{"compound": "ordered AlAs0.5P0.5", "space_group": "P3m1", "system": "neutral Al vacancy (next to 3 As and 1 P), 32 atoms per supercell, pure elements as reference", "method": "DFT (r2SCAN)", "remark": "doubtful: it includes the strain energy of another functional's geometry", "defect formation enthalpy ΔH_f [eV]": 4.46}
{"compound": "wurtzite cadmium selenide", "system": "(10-10) surface, 14.9-Å-thick slab", "method": "DFT-PBEsol", "CBM depth below vacuum [eV]": 4.68, "experiment": "CdSe (wurtzite, P63mc): electron affinity = 4.95 eV (300 K)"}
{"compound": "ZrTi4N5", "space_group": "I4/m", "system": "(001) surface, 6.4 Å film", "method": "PW91", "workfunction [eV]": 2.58}
{"compound": "beta-iron monoboride", "system": "(001) surface, 8.0-Å-thick slab", "method": "DFT-PBE", "magnetization M [μ_B/atom]": 0.87}
{"compound": "HfZr3CN3", "space_group": "P3m1", "system": "O substituting for N (next to 1 C, 3 Hf, 1 N and 3 Zr), with 8.33% oxygen", "method": "LAK", "electronic density of states near the Fermi level (within about 0.4 eV) [states/eV per atom]": 0.222}
{"compound": "CoPd", "space_group": "Pmmn", "system": "(100) surface, 9.2-Å-thick slab", "method": "DFT (r2SCAN)", "remark": "doubtful: it includes the strain energy of another functional's geometry", "γ_surf [J m⁻²]": 1.79}
{"compound": "zinc-blende SiGe", "space_group": "F-43m", "system": "(110) surface, 6.0 Å film, hydrogen-capped", "method": "hybrid DFT (HSE06)", "calculated band gap E_g [eV]": 2.29, "experiment": "Si0.5Ge0.5 (alloy, amorphous): optical gap = 1.43 eV (film, hydrogenated a-Si,Ge:H, about 50 at.% Ge, magnetron sputtered, Tauc plot)"}
{"compound": "MgHf2N3I", "space_group": "P4/mmm", "method": "DFT (LDA)", "electronic density of states near the Fermi level (within about 0.2 eV) [states/eV per atom]": 0.224}
{"compound": "TiNbC2", "space_group": "R-3m", "system": "(11-20) surface, 7.7-Å-thick slab", "method": "DFT-PBE", "workfunction [eV]": 3.86}
{"compound": "ordered Ga0.5Al0.5As", "space_group": "P1", "method": "DFT-PBEsol", "cell parameter a [Å]": 4.027, "b [Å]": 8.054, "lattice constant c [Å]": 8.974}
{"compound": "NaCl-type magnesium selenide", "method": "DFT-PBE", "average high-frequency dielectric constant": 6.574, "experiment": "electronic permittivity = 5.9 (rock salt)"}
{"compound": "hcp sodium", "method": "DFT (LDA)", "mean atomic volume [Å³/atom]": 33.4, "experiment": "volume = 37.81 Å³/atom (5 K, diffraction)"}
{"compound": "ordered Hf0.5Zr0.25Ti0.25O2", "space_group": "Pm", "system": "neutral Hf vacancy (site 1 of 2), 24 atoms per supercell", "method": "DFT-PBEsol", "remark": "doubtful", "total spin moment per cell [μB]": 4}
{"compound": "GaAl5N6", "space_group": "R3", "system": "C substituting for N (site 4 of 4), 4.17% C", "method": "HSE06@PBE", "calculated widest gap in the density of states around E_F [eV]": 3.232, "calculated HOMO-LUMO gap [eV]": 1.420, "total spin moment per cell [μB]": 1, "largest on-site spin moment [μB]": 0.178}
{"compound": "TaW", "space_group": "Cmmm", "system": "neutral antisite Ta on the W sublattice, supercell of 32 atoms, under tungsten-rich conditions", "method": "MACE-MPA-0 (machine-learned potential)", "defect formation enthalpy ΔH_f [eV]": 0.22}
{"compound": "TiNbN2", "space_group": "P-6m2", "system": "(11-20) surface, 7.3-Å-thick slab", "method": "DFT-PBE", "workfunction [eV]": 3.50}
{"compound": "SrZrAl2Ge2", "space_group": "Imm2", "method": "DFT-PBE", "electronic density of states near the Fermi level (within about 0.2 eV) [states/eV per atom]": 0.265}
{"compound": "La2FeAlO6", "space_group": "R-3", "system": "(11-20) surface, 11.1-Å-thick slab", "method": "DFT (r2SCAN)", "remark": "not the ground state; doubtful: it includes the strain energy of another functional's geometry", "γ_surf [J m⁻²]": 1.21}
{"compound": "B2 nickel monoaluminide", "system": "(110) surface, 12.1-Å-thick slab", "method": "DFT-PBEsol", "γ_surf [J m⁻²]": 1.81}
{"compound": "CdAlGaS4", "space_group": "P2", "system": "Hg substituting for Cd (site 2 of 2), substitution level 1/4", "method": "DFT-PBE", "cell parameter a [Å]": 5.636, "b [Å]": 10.31, "lattice constant c [Å]": 5.642, "average of the 4 shortest interatomic distances from the doping site [Å]": 2.591, "change in cell volume per atom [%]": 0.064}
{"compound": "GeSi3", "space_group": "Cm", "system": "B substituting for Si (site 2 of 9), 2.78% B", "method": "GFN1-xTB (tight binding)", "calculated widest gap in the density of states around E_F [eV]": 0.343, "calculated HOMO-LUMO gap [eV]": 0.000}
{"compound": "Li2CdMn3O8", "space_group": "R-3m", "system": "neutral Li vacancy, 28 atoms per supercell", "method": "LDA+U", "total spin moment per cell [μB]": 17, "largest on-site spin moment [μB]": 3.133}
{"compound": "iron(II) sulfide (FeS)", "space_group": "P4/nmm", "method": "PBE+D3(BJ)", "heat of formation [eV atom⁻¹]": -0.59, "experiment": "FeS (α, P-62c): formation enthalpy = -95.1 kJ/mol, or -0.493 eV/atom"}
{"compound": "ordered Al0.125In0.375Ga0.5As", "space_group": "P3m1", "method": "DFT-PBE", "mixing energy relative to InGaAs2 and AlGaAs2 in the P3m1 structure [meV atom⁻¹]": 0.403}
{"compound": "MnZnO3", "space_group": "R32", "system": "Pr substituting for Mn, substitution level 1/8", "method": "DFT-PBEsol", "substitutional energy [eV]": -3.40}
{"compound": "α-quartz SiO2", "space_group": "P3221", "system": "(0001) surface, 9.1 Å film", "method": "WC", "CBM depth below vacuum [eV]": 4.75, "experiment": "SiO2 (amorphous): electron affinity = 0.9 eV (298 K)"}
{"compound": "YScN2", "space_group": "P4/mmm", "system": "(110) surface, 11.7-Å-thick slab", "method": "DFT-PBE", "CBM depth below vacuum [eV]": 3.15}
{"compound": "beta-Sn3N4", "space_group": "P63/m", "system": "(0001) surface, 5.2 Å film", "method": "DFT-PBE", "γ_surf [J m⁻²]": 1.54}
{"compound": "gallium(III) oxide (Ga2O3)", "space_group": "R-3", "method": "DFT-PBEsol", "mean atomic volume [Å³/atom]": 10.2, "experiment": "Ga2O3 (C2/m): volume = 10.44 Å³/atom (273 K, diffraction)"}
{"compound": "sulfur (S)", "space_group": "Pm-3m", "method": "PBEsol+D3(BJ)", "compression modulus [GPa]": 102, "experiment": "S (orthorhombic, Fddd): bulk modulus = 7.7 GPa"}
{"compound": "wurtzite mercury selenide", "system": "(11-20) surface, 6.6-Å-thick slab", "method": "DFT (r2SCAN)", "CBM depth below vacuum [eV]": 4.44}
{"compound": "cesium chloroplatinate (Cs2PtCl6)", "space_group": "Fm-3m", "method": "r2SCAN+D3(BJ)", "calculated widest gap in the density of states around E_F [eV]": 2.338, "calculated HOMO-LUMO gap [eV]": 2.338, "experiment": "optical gap = 2.16 eV (powder)"}